We ran PBE on TiGeSi [C2/c] (-1% uniaxial strain along [001]) and found that its volume is 15.1 Å³/atom.
We ran MACE-MPA-0 (machine-learned potential) on Ba3Ti2SnO9 [Cmmm] (-2% biaxial strain in the (001) plane) and found that its volume is 13.2 Å³/atom.
When WRu [P-6m2] is calculated with LDA, the volume is 14.3 Å³/atom.
We ran PBE on CdZnO2 [P3m1] and found that its volume is 14.5 Å³/atom.
When Ge4 Si1 Sn5 [Cm, monoclinic] is calculated with GFN1-xTB (tight binding), the volume is 28.0 Å³/atom.
We ran PBEsol on Mo2 Si6 Ti1 [C222, orthorhombic] and found that its volume is 13.4 Å³/atom.
We ran r2SCAN on C2 Ca1 O6 Pb1 [R-3, rhombohedral] and found that its volume is 13.4 Å³/atom.
We ran Tersoff (force field) on GeSi3 [R3m] and found that its volume is 20.6 Å³/atom.
When Ga2 In1 Mn9 [P-62m, hexagonal] (biaxially strained by +1% in the (0001) plane) is calculated with PET-OMat-S (machine-learned potential), the volume is 12.9 Å³/atom.
When C5 Pb1 Si4 [P3m1, trigonal] is calculated with GFN1-xTB (tight binding), the volume is 12.3 Å³/atom.
When hafnium zirconate [I-4m2, tetragonal] is calculated with PET-OMAD-S (machine-learned potential), the volume is 14.0 Å³/atom.
When Mn3 Mo1 O8 [P2/m, monoclinic] is calculated with SevenNet-l3i5 (machine-learned potential), the volume is 10.7 Å³/atom.
We ran PBEsol on BiVO4 [P4/nbm] (+1% biaxial strain in the (001) plane) and found that its volume is 12.6 Å³/atom. Experiment gives unstrained BiVO4 (Pbcn) a volume of 13.51 Å³/atom (diffraction).
When perovskite Ti<sub>3</sub>AlC is calculated with WC, the volume is 14.3 Å³/atom.
We ran WC on SiSn [P3m1] and found that its volume is 26.7 Å³/atom.
When Nb1 P1 Sr2 Te6 [P-3m1, trigonal] is calculated with PBEsol, the volume is 29.6 Å³/atom.